Formula  Symmetry  Case  Theory  Remark  Electron affinity [eV]  experiment
quartz (SiO2)  P3221, #154  (0001) facet, 7.3 Å film  GGA-PBE  -  4.41  SiO2 (amorphous): electron affinity = 0.9 eV (298 K)
zinc-blende CdTe  F-43m  (110) surface, 11.4 Å film  PBE+D3(BJ)  -  3.82  CdTe (F-43m): electron affinity = 4.28 eV
chalcostibite CuSbS2  -  (100) facet, 12.0 Å film  HSE  -  4.69  CuSbS2 (Pnma): electron affinity = 3.43 eV (XPS)
O2-LiCoO2  P63mc  (11-20) surface, 4.2 Å film  PBE+U  -  4.57  -
ordered Mg0.5Hg0.5Te  R3m, #160  (11-20) facet, 9.2 Å film  GGA-PBEsol  -  4.09  -
Mg6SeTe5  P-3m1, #164  (10-10) facet, 3.6 Å film  GGA-PBEsol  -  4.11  -
KLi2PS4  I-42m  (100) surface, 6.5 Å film  GGA-PBEsol  -  2.76  -
Hf2ZrSe6 (hafnium zirconium selenide)  P-31m, #162  2D sheet, 1 layer  LDA  -  5.34  -
alpha-LiGaO2  -  (11-20) facet, 5.8 Å film  HSE06@PBE  -  2.96  -
SnGeSi  C2/m, #12  (001) facet, 5.3 Å film, hydrogen-capped  GGA-PBEsol  -  3.79  -
ilmenite-type ZnSnO3  R-3  (0001) surface, 4.8 Å film  GGA-PBEsol  -  4.60  -
ordered WS0.5Se1.5  P2/m, #10  2D sheet, 1 layer  rev-vdW-DF2  doubtful  3.51  -